Calculated properties

According to r2SCAN meta-GGA, Nb5Cu4Si4 (I4/m) has an electrical resistivity at 300 K of 36 μΩ·cm.
According to r²SCAN with spin–orbit coupling, mobile holes (h⁺) in rhombohedral CaUO$_4$ has a S (900 K, doping 1e+18 cm⁻³) of 895 μV K⁻¹, a S (900 K, doping 1e+19 cm⁻³) of 697 μV K⁻¹, a S (900 K, doping 1e+20 cm⁻³) of 499 μV K⁻¹ and a S (900 K, doping 1e+21 cm⁻³) of 301 μV K⁻¹.
According to r²SCAN+rVV10, KZnAs (P6$_3$/mmc, no. 194) (at 300 K) has a median speed of heat-carrying phonons along the lowest-κ direction of 1.5 km s⁻¹ and a median lifetime of heat-carrying phonons along the direction of lowest thermal conductivity of 10 ps.
At the HSE06 hybrid DFT level, P$_2$Te$_2$O$_9$ (Cc, no. 9) shows an optical permittivity ε$_{opt}$ of 3.52, an index of refraction (n) of 1.88, a birefringence of 0.103, a reflectivity below the band gap of 0.093 and an electronic part of the polarisability (α$_{el}$) of 18.7 Å³ per formula unit. When it is measured, the size of the birefringence is 0.1379 (at 404.66 nm, from measured refractive indices).
At the r2SCAN meta-GGA level, Cu$_3$NbSeS$_3$ (R3m, no. 160) (at 600 K) shows a lattice thermal conductivity along the a axis within a single 100 nm grain of 1.5 W/(m K), a b-axis κ$_{ph}$ within one 100 nm crystallite of 1.5 W/(m K) and a phonon thermal conductivity in the c direction inside one 100 nm grain of 1.6 W/(m K).
At the r²SCAN with spin–orbit coupling level, mobile electrons in Li$_2$CdSiO$_4$ (Pmn2$_1$, no. 31) shows a S (600 K, doping 1e+18 cm⁻³) of -476 μV K⁻¹, a S (600 K, doping 1e+19 cm⁻³) of -282 μV K⁻¹ and a S (600 K, doping 1e+20 cm⁻³) of -112 μV K⁻¹.
According to r2SCAN meta-GGA, Pr$_4$NS$_3$Cl$_3$ (P6$_3$mc, no. 186) (at 300 K) has a median phonon mean free path for heat conduction of 2.4 nm, a median speed of heat-carrying phonons of 1.6 km s⁻¹ and a τ$_{median}$ of heat-conducting phonons of 1.8 ps.
At the r²SCAN+U and HSE06 level, Y2CoPdO6 (P21/c) shows a centre of the most intense infrared absorption band of 549 cm⁻¹, a highest infrared intensity among the vibrational modes of 963 km/mol, a summed IR intensity ΣI_IR of 6948 km/mol and a highest polar LO phonon frequency of 655 cm⁻¹.
At the r2SCAN meta-GGA level, MgCdO2 (Cm) (at 600 K) shows an upper cut-off frequency enclosing 50% of the integrated spectral thermal conductivity κ(ω) of 58 cm⁻¹ and an upper cut-off frequency enclosing 90% of the integrated spectral thermal conductivity κ(ω) of 219 cm⁻¹.
At the r²SCAN with spin–orbit coupling level, mobile electrons in double perovskite Ca$_2$ScSbO$_6$ shows a peak τ-scaled power factor σS²/τ at 300 K under the constraint abs(S) ≥ 100 μV K⁻¹ of 9.0 ×10¹⁰ W/(m K² s).
According to r2SCAN meta-GGA, GdTa$_7$O$_{19}$ (P$\bar{6}$c2, no. 188) (at 300 K) has an upper cut-off frequency enclosing 50% of the integrated spectral thermal conductivity κ(ω) of 37 cm⁻¹ and an upper cut-off frequency enclosing 90% of the integrated spectral thermal conductivity κ(ω) of 169 cm⁻¹.
At the r2SCAN meta-GGA level, FePS (P2$_1$/c, no. 14) (at 600 K) shows a phonon frequency below which 50% of the heat is carried for a grain size of 100 nm of 198 cm⁻¹ and a phonon frequency below which 90% of the heat is carried for a grain size of 100 nm of 306 cm⁻¹.